Calculated properties

* cubic perovskite lanthanum aluminate, -4.5% uniaxial strain parallel to [111]: SevenNet-l3i5 (machine-learned potential) V/N 10.8 A^3/atom; vs lab value: unstrained LaAlO3 (Pm-3m): volume = 11.11 Å³/atom (diffraction)
* orthorhombic SnGeS2 (Pmc21, No. 26): rev-vdW-DF2 E_f -0.49 eV per atom
* CdZnSSe (P3m1), +2% biaxial strain in the (0001) plane, other dimensions held: GGA-PBE (remark: without LO-TO splitting) highest-frequency Γ mode without LO–TO splitting 267 cm⁻¹
* TiP-type zirconium monoarsenide: GGA-PBEsol V/N 19.9 A^3/atom; vs lab value: volume = 20.16 Å³/atom (diffraction)
* AlBP2 (P-4m2): HSE06+D3(BJ) calculated band gap E_g 1.40 eV
* monoclinic VTa3O10 (Pm, No. 6), (001) biaxial strain, ε = -0.8%: GGA-PBEsol harmonic mean of the directional hole effective masses 2.263 m0
* IrCo3Si4 (R3): optB88-vdW (remark: doubtful: it includes the strain energy of another functional's geometry) E_f -0.47 eV per atom
* orthorhombic NiCoGe2 (Pmc21, No. 26), +3.38% shear, axes [100] and [010]: GGA-PBE density of states N(E) averaged over approximately E_F ± 0.2 eV 0.366 states/eV per atom, energy relative to the unstrained structure 3.933 meV atom⁻¹, stress in shear 2.739 GPa
* beta-silicon carbide: GGA-PBE V/N 10.5 A^3/atom; vs lab value: volume = 10.35 Å³/atom (diffraction)
* anhydrite (calcium sulfate) (Cmcm, No. 63): mBJ electron band mass 2.60 m0
* monoclinic Nb3ZrC2N2 (Pm, No. 6): r²SCAN density of states N(E) averaged over approximately E_F ± 0.2 eV 0.530 states/eV per atom
* TiSn3S7Te (R3m): GGA-PBE E_f -0.50 eV per atom
* FeSi (Pm-3m): MACE-MPA-0 (machine-learned potential) E_f -0.52 eV per atom; vs lab value: FeSi (FeSi type, P213): formation enthalpy = -0.416 eV/atom
* cubic YAg2 (Fd-3m, No. 227): GGA-PBE density of states N(E) averaged over approximately E_F ± 0.2 eV 0.852 states/eV per atom
* tetragonal PdCoFe2 (I4/mmm, No. 139): GGA-PBE calculated band gap E_g 0.00 eV
* trigonal selenium (P3121, No. 152), (0001) biaxial strain, ε = -2.4%: revPBE+D3(BJ) energy relative to the unstrained structure 3.794 meV atom⁻¹, mean biaxial stress (tension positive) -1.191 GPa
* tetragonal magnesium titanate (I4/mcm, No. 140): GGA-PBE (remark: without LO-TO splitting) highest-frequency Γ mode without LO–TO splitting 860 cm⁻¹; vs lab value: MgTiO3 (R-3): highest zone-centre phonon = 714 cm⁻¹ (powder, 293 K, Raman spectroscopy)
* rhombohedral Ga5P3As2 (R3m, No. 160): GFN1-xTB (tight binding) second-order elastic constant C44 31.41 GPa, Poisson's ratio (Voigt–Reuss–Hill average) 0.266, empirical Vickers hardness estimate 5.340 GPa, polycrystalline longitudinal elastic wave velocity v_l 5.104 km s⁻¹, polycrystalline transverse sound velocity 2.881 km s⁻¹, elastic-constant Debye temperature T_D 335.2 K
* WSeTe, free-standing 2D crystal, -0.5% uniaxial strain along the shortest lattice vector: GGA-PBE electron affinity 3.37 eV
* cubic TiZrBa2O6 (Fm-3m, No. 225), pressurized to 15 GPa: GGA-PBE static dielectric constant ε_0 52.6
* rhombohedral MoTa3S6 (R3, No. 146): PET-OMAD-S (machine-learned potential) second-order elastic constant C44 131.1 GPa, Poisson's ratio (Voigt–Reuss–Hill average) 0.268, polycrystalline longitudinal elastic wave velocity v_l 5.588 km s⁻¹, polycrystalline transverse sound velocity 3.146 km s⁻¹, elastic-constant Debye temperature T_D 405.3 K
* orthorhombic MoW3S6Se2 (Imm2, No. 44), (010) biaxial strain, ε = -1%: GFN1-xTB (tight binding) harmonic mean of the directional hole effective masses 1.054 m0, energy relative to the unstrained structure 2.419 meV atom⁻¹, mean biaxial stress (tension positive) -2.236 GPa
* β-quartz GeO2 (P6222): optB88-vdW (remark: doubtful) harmonic mean of the directional hole effective masses 3.808 m0
* theophrastite (H2NiO2), (0001) biaxial strain, ε = +1.5%: rev-vdW-DF2 lattice strain perpendicular to the (0001) planes -1.205 %